DFT results

orthorhombic SrZnSi (Pnma, orthorhombic); DFT (LDA); density of states N(E) averaged over approximately E_F ± 0.4 eV 0.230 states/eV per atom
tetragonal Ta2CrOs (P4/mmm, tetragonal); PET-OMat-S (machine-learned potential); V/N 15.5 A^3/atom
FeCo2Pt (P4/mmm); EAM (force field); bulk modulus K 182 GPa
tetragonal ordered In0.5Al0.5P (P-4m2, tetragonal), at 2 GPa; GLLB-SC; electron band mass 0.36 m_e
rhombohedral In2Al5As4Sb3 (R3m, rhombohedral); PET-OMat-S (machine-learned potential); ΔH_f -0.25 eV/atom
monoclinic LaLu5N6 (C2/m, monoclinic); DFT-r2SCAN; V/N 14.2 A^3/atom
orthorhombic AgPSe (Pnma, orthorhombic), -0.8% biaxial strain in the (001) plane; MVS; density of states N(E) averaged over approximately E_F ± 0.4 eV 0.094 states/eV per atom
TiAl3-type TaPd3; DFT-r2SCAN; cell length a 3.901 Å; lattice parameter c 8.014 Å; ρ_calc 13.62 g/cm^3; average nearest-neighbour interatomic distance 2.759 Å; distance from tantalum to the closest atom in its first coordination shell 2.759 Å; longest center-to-vertex distance in the Ta coordination polyhedron 2.796 Å [observed: a = 3.89 Å (TiAl3 type (DO22))]
rhombohedral ZnNiO2 (R3m, rhombohedral), spins parallel; WC; V/N 11.3 A^3/atom
tetragonal MnPt3Ni12 (P4/mmm, tetragonal); PBEsol+DMFT; largest long-lived d-shell local moment in the paramagnetic state 3.472 Bohr magnetons; maximum short-time (τ = 0) d-shell moment 3.646 Bohr magnetons
tetragonal zirconium germanate (P4/nbm, tetragonal), +2% biaxial strain in the (001) plane; evGW0@r²SCAN; calculated VBM–CBM gap 5.33 eV
monoclinic Cs2NiRhS4 (P2/c, monoclinic), -3% uniaxial strain along [010]; DFT-PBEsol; density of states N(E) averaged over approximately E_F ± 0.4 eV 0.417 states/eV per atom; DOS spin polarization near E_F 42.37 %; largest local magnetic moment (spin contribution) 0.584 Bohr magnetons; strain energy per atom 5.857 meV/atom; axial stress under uniaxial loading (tensile positive) -2.879 GPa
Mg3TiRh4 (P4/mmm); PET-OMAD-S (machine-learned potential); c44 76.24 GPa; Poisson's ratio (Hill) 0.285; isotropic aggregate V_P 5.547 km s⁻¹; v_t (polycrystal) 3.042 km s⁻¹; Debye characteristic temperature from elastic data 414.9 K
tetragonal Cu8Ge (I4/mmm, tetragonal), +1% biaxial strain in the (001) plane; DFT-r2SCAN; density of states N(E) averaged over approximately E_F ± 0.2 eV 0.284 states/eV per atom; strain energy per atom 0.929 meV/atom; average in-plane stress (tensile positive) 1.302 GPa
monoclinic Gd2OS2 (P21/c, monoclinic); PBE+U; cell length a 8.400 Å; unit cell dimension b 7.033 Å; lattice parameter c 6.968 Å; conventional unit cell angle β 99.10 ° [observed: a = 8.336, b = 6.987, c = 6.923 Å (single crystal, 293 K, single-crystal X-ray diffraction, on the paper's own axes)]
hexagonal Ti6Al3C2N (P6322, hexagonal), +1.5% biaxial strain in the (0001) plane; MGGAC; density of states N(E) averaged over approximately E_F ± 0.4 eV 0.369 states/eV per atom
monoclinic FeCo2Pt3 (Cm, monoclinic); optPBE-vdW; density of states N(E) averaged over approximately E_F ± 0.2 eV 1.032 states/eV per atom; DOS spin polarization near E_F -54.16 %; largest local magnetic moment (spin contribution) 2.756 Bohr magnetons
Co6TiSi4 (P-6m2), at 4 GPa; DFT-r2SCAN; cell length a 6.418 Å; lattice parameter c 3.451 Å; ρ_calc 6.930 g/cm^3; average nearest-neighbour interatomic distance 2.261 Å; distance from cobalt to the closest atom in its first coordination shell 2.198 Å; longest center-to-vertex distance in the Co coordination polyhedron 2.817 Å
hexagonal Ti4ZnSiC2 (P-6m2, hexagonal); PET-OMat-S (machine-learned potential) (remark: without LO-TO splitting); maximum zone-center phonon frequency (no LO-TO splitting) 633 cm⁻¹
PbC2O4 (C2/c); HSE06+BSE; electron–hole binding energy of the lowest direct excitonic state 1.784 eV
tetragonal Ti4MnCu3 (P4/mmm, tetragonal); MS0; density of states N(E) averaged over approximately E_F ± 0.2 eV 0.673 states/eV per atom; DOS spin polarization near E_F -1.11 %; largest local magnetic moment (spin contribution) 0.800 Bohr magnetons
NbLi7 (Fm-3m); DFT-r2SCAN; ρ_calc 1.569 g/cm^3; average nearest-neighbour interatomic distance 2.980 Å; cell length a 8.430 Å; mean distance d_avg of the 12 nearest atoms from the Li site 2.980 Å
pyrochlore Bi2Sn2O7 (Fd-3m), +1% biaxial strain in the (110) plane; DD-r²SCANH; calculated VBM–CBM gap 4.25 eV [observed: unstrained Bi2Sn2O7 (phase not stated): optical gap = 2.79 eV (powder, direct-transition Tauc plot, UV-vis diffuse reflectance)]
MgSc2Ni (P4/mmm); DFT (LDA); ΔH_f -0.28 eV/atom
orthorhombic LuWO4 (Cmmm, orthorhombic), on the lattice of ScWO4; r²SCAN-L; density of states N(E) averaged over approximately E_F ± 0.2 eV 0.251 states/eV per atom
Fe2Ni9Si (P4/mmm); DFT-PBEsol; ρ_calc 8.781 g/cm^3; average nearest-neighbour interatomic distance 2.453 Å; cell length a 3.487 Å; lattice parameter c 10.39 Å; mean distance d_avg of the 12 nearest atoms from the Si site 2.451 Å
tetragonal Fe3Ir (P4/mmm, tetragonal), +3.6% biaxial strain in the (001) plane; WC; net spin moment 2.13 Bohr magnetons per atom
monoclinic Cu2Ni3Sn2 (C2/m, monoclinic), at 9 GPa; DFT-r2SCAN; V/N 14.6 A^3/atom
hexagonal PtSn, +0.75% biaxial strain in the (11-20) plane; BEEF-vdW; density of states N(E) averaged over approximately E_F ± 0.2 eV 0.427 states/eV per atom; mean Fermi velocity ⟨v_F⟩ 8.628 10⁵ m/s; strain energy per atom 1.102 meV/atom; average in-plane stress (tensile positive) 1.148 GPa
AsAt3 (R-3); r²SCAN+D3(BJ) (remark: without LO-TO splitting); maximum zone-center phonon frequency (no LO-TO splitting) 180 cm⁻¹
monoclinic Pb2Zr3O8 (C2/m, monoclinic); DFT-PBEsol; orientationally averaged effective hole mass (harmonic average) 0.786 m_e
CdSnZn2O4 (Imm2); SevenNet-0+D3(BJ) (machine-learned potential) (remark: without LO-TO splitting); maximum zone-center phonon frequency (no LO-TO splitting) 525 cm⁻¹